Calculated properties

Compound & Space group & Case & experiment & Theory & Remark & Result \\
\hline
SnRuLa & C2/m, no. 12 & - & - & DFT (PBEsol) & - & density of states within about 0.2 eV of the Fermi level 0.457 states/eV per atom; shear modulus (Hill average) 38.20 GPa; Young's modulus (Hill average) 99.22 GPa; Poisson's ratio (Hill average) 0.299; longitudinal speed of sound in a polycrystal 3.946 km/s; transverse speed of sound in a polycrystal 2.114 km/s \\
WTaS$_{4}$ & Pmmn, no. 59 & 2D form, 3-layer stack & - & r2SCAN+D3(BJ) & - & mean distance to the nearest neighbour 2.419 Å; height between the outermost atoms 15.37 Å; mean spacing of the layers 6.121 Å \\
Al$_{2}$MgGeN$_{4}$ & I$\bar{4}$2m, no. 121 & (100) face, 9.0 Å slab & - & DFT (PBEsol) & doubtful: the gap is so narrow that the bands may be crossed or inverted & theoretical band gap 0.05 eV \\
TaB2 & I41/amd & - & TaB2 (P6/mmm): volume = 8.98 Å³/atom (diffraction) & r2SCAN+rVV10 & - & volume 9.1 Å³ per atom \\
B$_{6}$As$_{5}$Sb & Pm, no. 6 & Al substituting for B (AlB) (site 6 of 6), 1 of 24 replaced & - & PET-MAD-S 1.6 (machine-learned potential) & - & substitution energy 0.48 eV \\
In$_{5}$TiZr$_{4}$ & P4/mmm, no. 123 & - & - & r2SCAN+SOC & - & theoretical band gap 0.00 eV \\
FeLu$_{2}$S$_{4}$ & Fd$\bar{3}$m, no. 227 & - & - & r2SCAN meta-GGA & - & density of states within about 0.4 eV of the Fermi level 0.143 states/eV per atom; spin polarisation near the Fermi level -99.57 %; largest spin moment on one atom 3.485 μB \\
ZrSe$_{3}$ & P2$_{1}$/m, no. 11 & 2D form, 1-layer-thick film & - & r2SCAN+D3(BJ) & - & energy of formation -1.19 eV per atom \\
HfGeSi2O8 & Immm & neutral O vacancy (next to 2 Si), 36-atom cell & - & AM05 & doubtful & theoretical widest gap near the Fermi level 0.829 eV \\
ZrBaN$_{2}$ & P4/nmm, no. 129 & (100) face, 8.3 Å slab & - & DFT-LDA & - & ionization potential 3.15 eV \\
W$_{2}$B & I4/mcm, no. 140 & Ir substituting for W (IrW), 1 of 16 replaced & - & OFR2 & - & density of states within about 0.4 eV of the Fermi level 0.492 states/eV per atom \\
Rh$_{5}$V & Cmmm, no. 65 & (010) face, 22.5 Å slab & - & v2-sregTM & - & density of states within about 0.2 eV of the Fermi level 0.889 states/eV per atom \\
YNb2Pd9 & I4/mmm & Co substituting for Pd (site 1 of 4), 1 in 18 & - & DFT (PBEsol) & - & density of states within about 0.4 eV of the Fermi level 0.582 states/eV per atom; spin polarisation near the Fermi level -22.28 %; net spin moment of the cell 1.345 μB; largest spin moment on one atom 1.390 μB \\
alpha-TeVO4 & P21/c & - & - & optPBE-vdW & - & theoretical band gap 0.41 eV \\
MgZn3SeTe3 & Cm & neutral Se-on-Te antisite (next to 2 Mg and 2 Zn), 32-atom cell, from the pure elements & - & r2SCAN meta-GGA & doubtful: it includes the strain energy of another functional's geometry & defect formation energy -0.79 eV \\
BiBa$_{2}$I & R$\bar{3}$m, no. 166 & (11$\bar{2}$0) face, 12.6 Å slab & - & WC & - & ionization potential 3.26 eV \\